[revPBE] honeycomb Na2IrO3: spin moment of Ir = 0.45 μB [measured: ordered moment = 0.22 μB (single crystal, for Ir, single-crystal neutron diffraction)]
[B3LYP] BaIrO3 (space group Pm-3m): spin moment of Ir = 0.43 μB